CaSnO3 (calcium stannate) (space group R-3) was studied in rigid-ion Morse (force field), where its volume equals 13 Å³ per atom. Experiment gives it a volume of 13.29 Å³/atom (diffraction).

Within PBEsol, Ge5SSe3Te (space group R3m) is found to have an energy of formation of -0.2 eV per atom.

Ba2MgIn3 (space group Cm) was studied in PBEsol, where its energy of formation equals -0.5 eV per atom.

La4S4TeSe (space group C2/m) was studied in HSE06, where its energy of formation equals -2.3 eV per atom.

Within PBEsol, zinc-blende MgSe (space group F-43m) (+1.5% biaxial strain in the (111) plane) is found to have a lowest optical phonon at the zone centre (negative if imaginary) of 263.2 cm⁻¹, a mean lattice thermal conductivity at 300 K of 19.45 W/(m K), a lattice thermal conductivity across the c axis at 300 K of 19.89 W/(m K), a lattice thermal conductivity along the c axis at 300 K of 18.55 W/(m K) and a mean lattice thermal conductivity at 300 K with a single isotope of each element of 20.89 W/(m K).

Within HSE06, Mg2BeHg3Se3Te3 (space group Cm) is found to have a lowest optical phonon at the zone centre (negative if imaginary) of 30.34 cm⁻¹.

BaSrCaAs2 (space group Cmc21) was studied in PBEsol (remark: doubtful), where its static permittivity equals 18.

Y4ZrTiZn6 (space group C2/m) was studied in PBEsol+DMFT, where its largest lasting moment of a d shell in the paramagnet equals 1.218 μB, its largest instantaneous moment of a d shell equals 1.998 μB and its mass enhancement of the quasiparticles equals 1.480.

Within r2SCAN, Ti2NiB2 (space group P4/mbm) is found to have an energy of formation of -0.8 eV per atom.

MoNbAl6 (space group C2/m) was studied in LAK, where its computed band gap equals 0.0 eV.

fluorite calcium fluoride (-0.75% uniaxial strain along [110]) was studied in PET-OMat-S (machine-learned potential), where its energy relative to the unstrained cell equals 0.226 meV/atom and its uniaxial stress, positive in tension equals -0.691 GPa.

Within MS1, TaRhNi2 (space group I-4m2) is found to have a volume of 13 Å³ per atom.